Simulation summary

* tetragonal GaPtMg2Sr [I4mm]: SOGGA11 average volume per atom 24.6 Å³ per atom
* ZrNiSi [I4/mmm]: HSEsol+SOC mean density of states in a window of roughly ±0.2 eV centred on E_F 0.461 states/eV per atom
* tetragonal Zn2SrBa [P4/mmm]: DFT (PBEsol) C13 16.23 GPa, C33 46.80 GPa, C44 21.12 GPa, Drude ħω_p (rms average over x, y and z) 4.349 eV, ab-plane unscreened plasma frequency 4.644 eV, c-axis Drude plasma frequency 3.687 eV
* rhombohedral CsClF6 [R-3], (0001) in-plane biaxial strain of -0.8%: DFT-LDA average volume per atom 15.1 Å³ per atom
* orthorhombic AgCd5Pd2 [Cmmm]: vdW-DF3-opt1 ΔE_f -0.23 eV/atom
* hexagonal IrLaP [P63/mmc]: DFT (PBEsol) Drude ħω_p (rms average over x, y and z) 4.570 eV, ab-plane unscreened plasma frequency 5.159 eV, c-axis Drude plasma frequency 3.070 eV, ⟨ρλ⟩ (orientational average) 11.36 10⁻¹⁶ Ω m², product of resistivity and electron mean free path in the ab plane 9.592 10⁻¹⁶ Ω m², bulk resistivity × MFP, c direction 18.02 10⁻¹⁶ Ω m²
* CaB2C2 [Pnnm]: DFT-LDA calculated electronic band gap 0.00 eV
* Y4HfZrN6 [C2/m], -1.2% biaxial strain in the (001) plane: DFT (PBEsol) calculated electronic band gap 0.00 eV
* L10 CuAu [P4/mmm], uniaxial [001] strain of -2.4%: r2SCAN meta-GGA (remark: doubtful: the k-mesh, or the interpolation on it, may be too coarse) strain energy 1.726 meV atom⁻¹, uniaxial normal stress (compression negative) -0.238 GPa
* trigonal Ga2AlAs2Sb [P3m1]: PET-OMat-S (machine-learned potential) average volume per atom 26.0 Å³ per atom
* triclinic SiGe5O12 [P1]: r2SCAN meta-GGA ΔE_f -1.96 eV/atom
* rucklidgeite (Bi2PbTe4) [R-3m]: r2SCAN+rVV10 calculated E_g (direct) 0.822 eV
* orthorhombic Al4GeSnO10 [Amm2]: r2SCAN meta-GGA (remark: without LO-TO splitting) highest optical phonon frequency at Γ 901 1/cm
* MgS [F-43m]: HSE06 hybrid DFT average volume per atom 22.7 Å³ per atom [lab value: MgS (Fm-3m): volume = 17.61 Å³/atom (diffraction)]
* monoclinic Y4Si3GeO14 [Pm]: DD-r2SCANH calculated E_g (direct) 8.238 eV
* tetragonal Mg4GeSe5 [I4/m], (001) in-plane biaxial strain of +1.5%: DFT (PBEsol) (remark: doubtful: two programs disagree under PBEsol) ε(0) 57.9